DFT results

When Pd3In [Fm-3m] is calculated with PET-OMat-S (machine-learned potential), the E_form is -0.4 eV atom⁻¹. In the lab, Pd3In (I4/mmm) shows a formation enthalpy of -212.6 kJ/mol (powder, 320 K, liquid-tin solution calorimetry).
We ran rVV10 on ReW3Se7Te [P3m1] and found that its E_form is -0.3 eV atom⁻¹.
We ran rev-vdW-DF2 on Sn3S2Te4 [P3m1] and found that its E_form is -0.2 eV atom⁻¹.
We ran PBEsol+D3(BJ) on In2Al4P3Sb3 [P3m1] (remark: doubtful: it includes the strain energy of another functional's geometry) and found that its E_form is -0.1 eV atom⁻¹.
We ran DFT (PBEsol) on Ir2VAl [Fm-3m] and found that its E_form is -0.5 eV atom⁻¹.
When La3Pd4Ag4 [Immm] is calculated with OFR2, the E_form is -0.5 eV atom⁻¹.
When YBiTe [P4/nmm] is calculated with HSE06 hybrid DFT (remark: doubtful: it includes the strain energy of another functional's geometry), the E_form is -1.2 eV atom⁻¹.
We ran HSE06 hybrid DFT on Co2Cu3Ni3 [Pm] (remark: doubtful: the cell isn't fully relaxed) and found that its E_form is 0.0 eV atom⁻¹.
We ran r2SCAN meta-GGA on SrSnS2 [R-3m] and found that its E_form is -1.4 eV atom⁻¹.
When Bi10Te3 [R-3m] is calculated with PET-MAD-S 1.6 (machine-learned potential) (remark: doubtful: it includes the strain energy of another functional's geometry), the E_form is -0.1 eV atom⁻¹.
We ran DFT-LDA on CsVI6 [F-43m] and found that its E_form is -1.2 eV atom⁻¹.
We ran r2SCAN meta-GGA on SbGaCl6 [C2] (remark: doubtful: it includes the strain energy of another functional's geometry) and found that its E_form is -1.1 eV atom⁻¹.
We ran TM on CaCuOS [P63mc] and found that its E_form is -1.5 eV atom⁻¹.
When Cs2CuTe2 [C2/m] is calculated with r2SCAN meta-GGA (remark: doubtful: it includes the strain energy of another functional's geometry), the E_form is -0.8 eV atom⁻¹.
When lutetium polonide (LuPo) [Fm-3m] is calculated with optB88-vdW, the E_form is -0.7 eV atom⁻¹.
When LaPt4Ag [F-43m] is calculated with SCAN (remark: doubtful: it includes the strain energy of another functional's geometry), the E_form is -0.9 eV atom⁻¹.